DFT results

crystal & symmetry & case & theory & remark & result & observed \\
\hline
SnCuPdAg & I$\bar{4}$m2, tetragonal & - & hybrid DFT (HSE06) & - & electronic density of states near the Fermi level (within about 0.2 eV) 0.296 states/eV per atom; avg. Fermi velocity v$_F$ 11.28 10⁵ m/s & - \\
TiAu2 & I4/mmm & - & TPSS & - & net spin moment 0.14 μB/atom & - \\
SiO2 & Pna21 & - & DFT (PBEsol) & without LO-TO splitting & highest-frequency Γ mode without LO–TO splitting 1175 cm⁻¹ & SiO2 (P42/mnm): highest zone-centre phonon 966.2 cm⁻¹ (Raman) \\
V4C2AsSe & P-6m2 & - & DFT (r2SCAN) & - & ρ$_{ph}$(300 K) in the ab plane 49.25 micro-ohm cm; phonon-limited resistivity along the c axis at 300 K 44.63 micro-ohm cm; e-ph coupling constant 0.602; electron mean free path λ (300 K) 2.876 nm & - \\
AgCuGa2Se4 & I-4 & at 6 GPa & DFT (r2SCAN) & without LO-TO splitting & highest-frequency Γ mode without LO–TO splitting 280 cm⁻¹ & - \\
InTa$_3$ & P4/mmm, tetragonal & +2.4% equibiaxial strain in (100) & hybrid DFT (HSE06) & without LO-TO splitting & highest-frequency Γ mode without LO–TO splitting 179 cm⁻¹ & - \\
Rh$_3$V$_2$Mg & P4/mmm, tetragonal & in the MgTi$_2$Rh$_3$ lattice & hybrid DFT (HSE06) & - & net spin moment 0.52 μB/atom & - \\
BaSb & P$\bar{6}$m2, hexagonal & - & DFT (PBEsol) & without LO-TO splitting & highest-frequency Γ mode without LO–TO splitting 134 cm⁻¹ & - \\
NbNi6Ga & P-6m2 & - & DFT (r2SCAN) & - & lattice parameter a 5.080 Å; c 4.135 Å; crystallographic density D$_x$ 9.251 g/cm³; avg. NN distance r$_{NN}$ 2.490 Å & - \\
Li2MgSiSe4 & I-4 & - & PET-MAD-S 1.6 (machine-learned potential) & - & stiffness matrix element C44 23.50 GPa; Poisson's ratio ν$_H$ in the Hill approximation 0.307; longitudinal wave velocity of the polycrystalline aggregate 4.096 km/s; v$_t$ (polycrystal) 2.162 km/s; elastic Debye temperature θ$_D$ 250.5 K & - \\
ReO3-type calcium hexafluorozirconate & - & - & rev-vdW-DF2 & - & cell volume per atom 19.6 Å³ per atom & - \\
wurtzite gallium nitride & - & - & PET-MAD-S 1.6 (machine-learned potential) & - & mean phonon thermal conductivity κ$_{ph}$ at a temperature of 300 K 226.1 W/mK; phonon thermal conductivity perpendicular to the c-axis at 300 K 222.6 W/mK; c-axis component of the lattice thermal conductivity tensor at 300 K 233.1 W/mK; average κ$_L$ at 300 K (isotopically pure) 304.0 W/mK & thermal conductivity 2 W/(cm K) (wurtzite), thermal conductivity 2 W/(cm K) (single crystal, 1e+18 carriers per cm³, in the basal plane, 298 K, n-type, laser flash), thermal conductivity 200 W/(m K) (along c) \\
Y$_2$MgF$_8$ & C2/m, monoclinic & +3% [010] uniaxial strain, lateral dimensions fixed & r2SCAN+D3(BJ)-ATM & without LO-TO splitting & highest-frequency Γ mode without LO–TO splitting 619 cm⁻¹ & - \\
AlHg$_2$AgTe$_4$ & I$\bar{4}$2m, tetragonal & - & DFT (r2SCAN) & without LO-TO splitting & highest-frequency Γ mode without LO–TO splitting 295 cm⁻¹ & - \\
Ba3SrCl8 & Pm-3m & - & r2SCAN50 & - & calculated VBM–CBM gap 9.16 eV & - \\
Ti$_4$ScHf$_3$P$_4$ & I4mm, tetragonal & - & MACE-MPA-0 (machine-learned potential) & - & cell volume per atom 16.1 Å³ per atom & - \\